Simulation summary

[GGA-PBEsol] ScGaAl2N4 (Pm), neutral H interstitial, under +3% of biaxial strain in the (010) plane ({11-20} on the underlying hexagonal axes), 32-atom cell: greatest distance moved by any host atom = 0.327 Å
[PBE+D3(BJ)] Au2 O4 Si1 Zn1 (P-3m1) (remark: doubtful): density of electronic states g(E) within roughly 0.4 eV on either side of the Fermi level = 0.551 states/eV per atom
[HSE] Sn2SSe (R-3m) (remark: doubtful: the step to a band edge, which was taken from another method's bands, may not hold here): theoretical lowest direct band-gap energy E_dir = 0.371 eV
[r²SCAN] orthorhombic manganese phosphide (0 0 1) surface (Pnma), 11.7 Å film: density of electronic states g(E) within roughly 0.2 eV on either side of the Fermi level = 0.597 states/eV per atom, spin polarization near the Fermi level = -27.83 %, largest local magnetic moment (spin contribution) = 3.082 μB
[PET-OMat-S (machine-learned potential)] 2H-silicon carbide, neutral C-on-Si antisite, 48-atom cell, C-rich: defect formation enthalpy ΔH_f = 2.87 eV
[GGA-PBE] Cu1 Fe1 (P4/mmm): density of electronic states g(E) within roughly 0.4 eV on either side of the Fermi level = 0.839 states/eV per atom, spin polarization near the Fermi level = -58.01 %, largest local magnetic moment (spin contribution) = 2.611 μB [expt.: Fe0.5Cu0.5 (alloy, Fm-3m): ordered moment 2.35 μB (for Fe, low-temperature saturation magnetization)]
[PET-OMat-S (machine-learned potential)] GaAlNAs (R3m), Fe substituting for Ga, 1 in 7: substitution energy E_sub = -0.53 eV
[MEAM (force field)] Co1 Fe2 Mn1 (P4/mmm): mean atomic volume = 11.8 A^3/atom
[GGA-PBEsol] Ga3 P2 Sb1 (I-4m2), neutral Sb-on-P antisite, 30-atom cell, from the pure elements: defect formation enthalpy ΔH_f = 0.62 eV
[DFT-LDA] 3R graphite (carbon), 2D slab, 2 layers (remark: doubtful): vacuum work function = 4.52 eV [expt.: C (graphene): work function 4.5 eV (monolayer, neutral graphene)]
[GGA-PBEsol] PbSiGe2 (P3m1): lattice parameter along the a axis = 4.168 Å, lattice constant c = 6.918 Å, crystallographic density D_x = 6.072 g/cc, average nearest-neighbor distance ⟨d_NN⟩ = 2.491 Å, shortest interatomic distance = 2.413 Å
[GGA-PBE] FePtNi2 (Pmmm): Hill-averaged Poisson ratio = 0.332, isotropic aggregate V_P = 4.964 km s⁻¹, aggregate shear-wave velocity V_S = 2.488 km s⁻¹, elastic-constant Debye temperature T_D = 358.1 K
[DFT-LDA] Ge1 N2 O1 Si1 (0 1 0) surface (Cc), 11.3 Å film: conduction band minimum below the vacuum level = 4.24 eV
[r2SCAN+rVV10] Se4 Sn1 V1 (C2/m), 2D slab, 1 layer: density of electronic states g(E) within roughly 0.2 eV on either side of the Fermi level = 0.395 states/eV per atom, largest local magnetic moment (spin contribution) = 1.364 μB
[r2SCAN+rVV10] Ga1 In1 S1 Se1 (P3m1), neutral In vacancy (next to 1 In and 3 S), 48-atom cell (remark: doubtful: the moment doesn't fit the electron count, so bands are partly filled on this k-mesh): theoretical E_LUMO − E_HOMO = 0.000 eV
[GGA-PBEsol] Fe3 Mn1 (Cmmm): lowest optical phonon frequency at Γ (imaginary shown as negative) = 109.2 cm^-1
[PET-MAD-S 1.6 (machine-learned potential)] Bi2 Ge3 Te6 (Cm), B-for-Ge substitution (site 2 of 3), 1 in 9 (remark: doubtful: it includes the strain energy of another functional's geometry): substitution energy E_sub = 1.72 eV
[GGA-PBE] Ge4 Pd5 Pt3 Si4 (Cm): crystallographic density D_x = 9.886 g/cc, average nearest-neighbor distance ⟨d_NN⟩ = 2.479 Å, lattice parameter along the a axis = 11.60 Å, unit-cell edge length b = 7.159 Å, lattice constant c = 8.452 Å, conventional unit-cell parameter β = 133.3 °
[r2SCAN+D3(BJ)] 24H-CdI2 (P3m1), sheet, 3 layers: average nearest-neighbor distance ⟨d_NN⟩ = 3.002 Å, thickness d from the bottommost to the topmost atom = 17.35 Å, average layer spacing d_avg = 6.950 Å
[SevenNet-l3i5 (machine-learned potential)] Al1 Ga1 O3 (R32), N-for-O substitution (site 1 of 2), 1 in 24: substitution energy E_sub = 5.04 eV
[PBE0] AlNbO4 (aluminum niobate) (Pbcn), (0 1 0) surface plane, 5.6 Å film: theoretical VBM–CBM gap = 6.24 eV
[GGA-PBE] As4P (Cm), neutral As vacancy (site 3 of 8), 30-atom cell, P-rich (remark: doubtful: it includes the strain energy of another functional's geometry): defect formation enthalpy ΔH_f = 0.81 eV
[PBEsol+D3(BJ)] In2AlGaO6 (R3): electron effective mass m* = 0.23 m_0
[GGA-PBE] Ag1 Al3, (111) slab, about 9 Å thick, with Ga for the outermost Ag: theoretical VBM–CBM gap = 0.00 eV
[rev-vdW-DF2] CrSBr (chromium sulfide bromide) (Pmmn), 2D slab, 2 layers: average nearest-neighbor distance ⟨d_NN⟩ = 2.422 Å, thickness d from the bottommost to the topmost atom = 13.68 Å, average layer spacing d_avg = 8.054 Å
[rVV10] Al1 Ga1 In1 O6 Sc1 (R3), Cd-for-Al substitution, 1 in 4: theoretical widest gap in the density of states around E_F = 2.784 eV, theoretical E_LUMO − E_HOMO = 0.000 eV
[MACE-MPA-0 (machine-learned potential)] LuScTaNbO8 (P2): arithmetic mean of the Voigt and Reuss shear moduli = 60.57 GPa, Young's modulus (Voigt–Reuss–Hill average) = 160.5 GPa, frequency of the highest optical mode at Γ in the computed cell = 784.5 cm^-1, enthalpy of mixing ΔH_mix from the P2 end members Sc2TaNbO8 and Lu2TaNbO8 = 2.879 meV/atom, Hill-averaged Poisson ratio = 0.325, isotropic aggregate V_P = 5.800 km s⁻¹
[GGA-PBE] NbSi2 (niobium disilicide) (P3_112), vanadium-for-Nb substitution, 1 in 9: density of electronic states g(E) within roughly 0.4 eV on either side of the Fermi level = 0.344 states/eV per atom
[DFT-LDA] Al1 Co1 Cu1 (1 1 0) surface (F-43m), 7.7 Å film: vacuum work function = 4.72 eV
[GGA-PBE] C4 Ge1 Si3 (P3m1), neutral Ge vacancy, 32-atom cell, from the pure elements: defect formation enthalpy ΔH_f = 5.85 eV
[GGA-PBEsol] GaSe (gallium selenide), Hg-for-Ga substitution in a sheet, under -1% of biaxial strain in its plane, 12.5% Hg (remark: doubtful): vacuum work function = 5.82 eV
[rev-vdW-DF2] BN (P-6m2) (remark: doubtful): lattice constant c = 6.522 Å [expt.: a = 2.504, c = 6.661 Å (α, hexagonal)]